First-principles data

CrCo3Tl2Se4 (chromium cobalt thallium selenide) [No. 115] (+2.4% shear strain between [110] and [001]) was studied in rev-vdW-DF2 (remark: doubtful), where its calculated band gap equals 0.0 eV.
Within PBEsol, Al4NAs2Sb [No. 25] is found to have a calculated band gap of 0.0 eV.
Within HSE06@PBE, Ge5Si3 [No. 8] is found to have a calculated band gap of 1.0 eV.
K2CuLaCl6 (potassium copper lanthanum chloride) [No. 225] (at 8 GPa) was studied in HSE06+D3(BJ), where its calculated band gap equals 3.9 eV.
Experiment gives SbI3 (R-3) a band gap of 2.3 eV. SbI3 [P63] was studied in r2SCAN+D3(BJ), where its calculated band gap equals 1.9 eV.
Within HSE06@PBE, NaRb3H4 (sodium rubidium hydride) [No. 47] (+1% uniaxial strain along [010], other dimensions held) is found to have a calculated band gap of 3.3 eV.
Within PBE0, ScIn2AlO6 (scandium indium aluminum oxide) [No. 146] (R3 order with 46% unlike pairs) is found to have a calculated band gap of 5.0 eV.
B2NAs [P-4m2] (+1% biaxial strain in the (110) plane, other dimensions held) was studied in HSE06, where its calculated band gap equals 0.9 eV.
Within HSE06, Sr2TiMoO6 (strontium titanium molybdenum oxide) [No. 123] is found to have a calculated band gap of 0.0 eV.
Experiment gives Mg0.25Zn0.75O (alloy, wurtzite, P63mc) a band gap of 3.8 eV (film, 300 K, optical absorption). MgZn3O4 (magnesium zinc oxide) [No. 6] was studied in revTPSS, where its calculated band gap equals 1.2 eV.
Mo2SiGe3 [No. 38] was studied in PBE, where its calculated band gap equals 0.0 eV.
Within PBE0@PBE, LuLaO2S [No. 156] (+1.5% biaxial strain in the (0001) plane) is found to have a calculated band gap of 4.7 eV.